First-principles data

| Crystal | Symmetry | Case | measured | Functional | Remark | Result |
|---|---|---|---|---|---|---|
| Nb₅IrRh₄ | #123 | (110) facet, 6.0 Å slab | - | GAM | - | work function φ 4.2 eV |
| CaLaPd₄Ge₂ | #187 | (112̄0) facet, 4.3 Å slab | - | hybrid DFT (HSE06) | doubtful: it includes the strain energy of another functional's geometry | surface energy 0.9 J/m^2 |
| hexagonal U₃O₈ | - | (101̄0) facet, 17.6 Å slab | U3O8 (Amm2): band gap 1.89 eV (film, UV-vis spectroscopy) | DFT-PBEsol | doubtful | calculated Eg 0.0 eV |
| ZnPS₃ | - | 2D sheet | - | HSEsol | - | calculated maximum gap around the Fermi energy 4.013 eV; calculated HOMO-LUMO gap 4.013 eV |
| ordered Ag₂Te₀.₅Se₂.₅ | #87 | sulfur substitutional on selenium (S_Se) (next to 5 Ag and 1 Te), 1-in-15 replacement | - | hybrid DFT (HSE06) | - | electronic density of states near the Fermi level (within about 0.4 eV) 0.413 states/eV per atom |
| BaSbAsO₆ | #149 | (112̄0) facet, 10.3 Å slab | - | DFT (r2SCAN) | - | CBM depth below vacuum 4.1 eV |
| Cs₂SrZn₂S₄ | #12 | (110) facet, 11.8 Å slab | - | DFT-PBEsol | - | mean nearest-neighbour distance 2.566 Å; slab thickness between the outermost nuclei 11.40 Å; shortest interatomic distance 2.164 Å |
| Zr₃Fe₂Au | #123 | (101) facet, 11.8 Å slab | - | DFT (r2SCAN) | doubtful | electronic density of states near the Fermi level (within about 0.2 eV) 0.807 states/eV per atom |
| Fe₅Al₃ | #229 | neutral iron-site vacancy (V_Fe) (next to 8 Fe), supercell of 32 atoms | - | DFT (r2SCAN) | - | average nearest-neighbor outward relaxation at the defect site -0.261 Å; maximum host-atom displacement 0.261 Å |
| Ta₄NbMo | #123 | - | - | vdW-DF | - | electronic density of states near the Fermi level (within about 0.4 eV) 1.157 states/eV per atom |
| BaHfAs₂ | #166 | neutral arsenic-site vacancy (V_As), supercell of 28 atoms | - | DFT (r2SCAN) | - | average nearest-neighbor outward relaxation at the defect site 0.289 Å; maximum host-atom displacement 0.295 Å |
| InAuZrTe3 | P21/m | (010) surface, 4.1 Å film | - | DFT (r2SCAN) | - | ionisation energy 5.6 eV |